half-Heusler TiPtGe, (001) plane strained biaxially by -1.6% / LDA / computed energy band gap: 0.8 eV
tetragonal ordered PtIn0.2Al0.8 (P4/mmm), lattice fixed to that of Rh5InAl4 / HSE06 / electronic density of states near the Fermi level (within about 0.2 eV): 0.254 states/eV per atom
tetragonal At2 Cd1 (P4_2/nmc) / r2SCAN+D3(BJ) / formation energy: -0.8 eV per atom
Cd2Ga2O5 (R3m), on the lattice of Cd2In2O5 / MACE-MPA-0 (machine-learned potential) (remark: without LO-TO splitting) / highest phonon wavenumber at q = 0 (without LO–TO splitting): 483 cm^-1
BaAgIn6 (P4/mmm) / HSE06 / formation energy: -0.3 eV per atom
RbReCl6 (R-3), +1% biaxial strain in the (10-10) plane / r²SCAN / electronic density of states near the Fermi level (within about 0.2 eV): 0.532 states/eV per atom / spin polarisation near the Fermi level: 100 % / maximum local spin moment: 1.414 μ_B / ΔE vs. the undeformed cell: 0.409 meV/atom / ⟨σ∥⟩ (tension positive): 0.231 GPa
tetragonal V5 W2 Zr1 (I4/mmm) / PBEsol / resistivity ρ at 300 K: 25 micro-ohm cm
orthorhombic Al1 O4 Sc1 Zn1 (Imma) / DD-PBE0 / computed energy band gap: 6.1 eV
rhombohedral Pb3 Se4 Sn2 Te1 (R3m) / HSE06 / computed lowest direct band-gap energy E_dir: 0.393 eV
C15 CaRh2 / vdW-DF-cx / electronic density of states near the Fermi level (within about 0.2 eV): 1.113 states/eV per atom
rhombohedral Hg7 S1 Te6 (R-3m) / PBEsol / formation energy: -0.1 eV per atom
triclinic Ca1 Ge2 O5 (P-1), (100) plane strained biaxially by -2% / PET-OMat-S (machine-learned potential) / volume per atom: 12 A^3/atom; vs experiment: unstrained Ca1 Ge2 O5 (P-1): volume 11.35 Å³/atom (diffraction)